Calculated properties

GaSnSe3 in P-31m / HISS / computed direct band gap 1.289 eV
GaAgSe2 in P-4m2, +1.6% uniaxial strain along [110] / HSE12 / computed direct band gap 1.219 eV; vs expt.: unstrained GaAgSe2 (I-42d): band gap 1.83 eV (direct)
MgSe in P42/mnm / evGW@r2SCAN / computed direct band gap 4.898 eV; vs expt.: MgSe (zincblende, F-43m): band gap 4.0 eV
Ba3AsCl3 in Pm-3m / r2SCAN+D3(BJ) / computed direct band gap 1.170 eV
BeTe in P4/nmm / r2SCANh / computed direct band gap 2.725 eV; vs expt.: BeTe (zinc blende, F-43m): smallest direct gap 4.1 eV (300 K, optical reflection)
GaSeCl in P21/m / r2SCAN+D3(BJ)-ATM+SOC / computed direct band gap 2.823 eV
ordered Sn0.5Ge0.5O2 in P-421m / r2SCAN+rVV10 / computed direct band gap 1.886 eV
ordered Cs0.5KRb0.5AuP in Pm, +2% biaxial strain in the (001) plane, other dimensions held / DFT-PBEsol / computed direct band gap 0.914 eV
PtZrS3Te in P3m1, +1% biaxial strain in the (0001) plane / SG4 (remark: doubtful: the gap is so narrow that the bands may be crossed or inverted) / computed direct band gap 0.514 eV
beta-cristobalite-type GeO2 in I-42d, +3% biaxial strain in the (001) plane / TASK / computed direct band gap 5.926 eV; vs expt.: unstrained GeO2 (rutile, P42/mnm): optical gap 5.35 eV (direct-allowed transition)
Sr3BSbO3 in P63/mmc / r2SCAN0+SOC / computed direct band gap 3.766 eV
BSe in R-3m / mBEEF (remark: doubtful: the cell may not be fully relaxed) / computed direct band gap 3.450 eV
ordered Cs1.5Rb0.5AuP in Pm, +3% biaxial strain in the (001) plane, other dimensions held / DFT-HSE06 / computed direct band gap 1.421 eV
ordered In0.5Al0.5P in P3m1 / DD-r2SCANH / computed direct band gap 2.605 eV; vs expt.: In0.5Al0.5P (zincblende random alloy, F-43m): smallest direct gap 2.6 eV (film, low-temperature optical absorption)
ordered GaP0.5As0.25Sb0.25 in P3m1 / HSE12 / computed direct band gap 0.519 eV
SnAlO3 in P-31m / DD-PBE0+SOC / computed direct band gap 4.299 eV
ordered Ga0.5Al0.5N in R3m, +2.4% biaxial strain in the (0001) plane / DFT-r2SCAN / computed direct band gap 2.850 eV
Pt3SnS6Se2 in P3m1 / HSE06+D3(BJ) / computed direct band gap 1.302 eV / hole conductivity effective mass (directional harmonic mean) 0.898 m₀
HfLi2N2 in P-3m1 / DFT-HSE06 / computed direct band gap 3.892 eV
GaGeTe in C2/m, +1.5% uniaxial strain along [100] / PBE0-1/3 / computed direct band gap 1.626 eV
Na2AgRbSeS in Imm2, on the lattice of RbKNa2SeS / vdW-DF2 / computed direct band gap 0.409 eV
SiGe in Pmma, +1.5% biaxial strain in the (010) plane / DFT (LDA) (remark: doubtful: the gap is so narrow that the bands may be crossed or inverted) / computed direct band gap 0.491 eV
CaBaPH in P63mc / HISS / computed direct band gap 2.754 eV
rhombohedral NbKO3 in R3m / DFT-HSE06 / computed direct band gap 4.618 eV
LiO in P-6m2 / DD-r2SCANH / computed direct band gap 7.248 eV; vs expt.: LiO (P63/mmc): optical gap 3.0 eV (powder, 295 K, UV/Vis diffuse reflectance)
1T-HfS2 in P-3m1, +1.5% uniaxial strain along [11-20] / r2SCANh / computed direct band gap 2.745 eV
ordered Sc0.5Al0.5N in P3m1, at 5 GPa / DFT-HSE06 / computed direct band gap 4.500 eV
CaRa3O4 in Cmmm / DFT-HSE06 / computed direct band gap 2.896 eV
CdSiCl6 in R-3 / DFT-HSE06 / computed direct band gap 3.775 eV / hole conductivity effective mass (directional harmonic mean) 1.629 m₀
Si2Br in R-3m, on the lattice of Si2Cl / DD-r2SCANH / computed direct band gap 2.497 eV
AlGaZn3S6 in R3m / HISS / computed direct band gap 0.843 eV
Zn3CaO4 in R-3m / DFT-HSE06 / computed direct band gap 3.370 eV